Calculated properties

We ran r2SCAN meta-GGA on CsKCrO₄ (P3m1) and found that its crystal density is 3.50 g cm⁻³, its E_hull (compound itself excluded from the hull) is 16 meV per atom and its cohesive energy is 4.48 eV/atom.

We ran GGA-PBE on Ag2O (C2/m) (no spin) and found that its volume per atom is 15 Å³ per atom. Measurements on Ag2O (Pn-3m) find a volume of 17.98 Å³/atom (diffraction).

We ran r2SCAN meta-GGA on TiVP (P-62m) and found that its maximum local magnetic moment is 1.15 μB, its μ_0M is 0.35 T, its modulus of the electron spin polarization P(E_F) is 9 % and its energy of the lowest non-ferromagnetic order relative to the ferromagnetic state is 47.9 meV per magnetic atom.

When KYbSi₂O₆ (C2/c) is calculated with r2SCAN meta-GGA, the maximum local magnetic moment is 0.94 μB, the μ_0M is 0.00 T and the energy of the lowest non-ferromagnetic order relative to the ferromagnetic state is -1 meV per magnetic atom.

We ran r2SCAN meta-GGA on Tl₅Mo₆Te₈ (Pm) (spin-unpolarized) and found that its crystal density is 7.38 g cm⁻³, its cohesive energy is 3.61 eV/atom and its electronic density of states at the Fermi level N(E_F) is 0.166 per eV per atom.

We ran HSE06 hybrid DFT on LaB₃O₆ (lanthanum metaborate) (R3) and found that its net spin moment is 0.0 μB/atom.

We ran r2SCAN meta-GGA on Ni₃Ge (Fm3̄m) and found that its crystal density is 9.32 g cm⁻³, its E_hull (compound itself excluded from the hull) is 77 meV per atom, its cohesive energy is 4.63 eV/atom and its electronic density of states at the Fermi level N(E_F) is 0.66 per eV per atom.

When Ba₂PbWO₆ (I4/m) is calculated with HSE06 hybrid DFT, the volume per atom is 16 Å³ per atom.

When AuCl (aurous chloride) (Cmcm) is calculated with HSE06 hybrid DFT, the theoretical energy gap is 2.9 eV.

We ran r2SCAN+U on hexagonal lanthanum sesquioxide (P3̄m1) and found that its net spin moment is 0.0 μB/atom.

When BaCeO₃ (barium cerium oxide) (Pnma) (spin-unpolarized) is calculated with r2SCAN meta-GGA, the theoretical direct band gap is 2.51 eV. When BaCeO3 (perovskite, Pnma) is measured, the band gap is 3.2 eV.

We ran GGA-PBE on Sb₂O₂(SO₄) (P2₁2₁2) (spin-unpolarized) and found that its crystal density is 3.94 g cm⁻³ and its cohesive energy is 4.33 eV/atom. As measured, Sb2O2(SO4) (phase not stated) has a density of 4.9 g/cm³.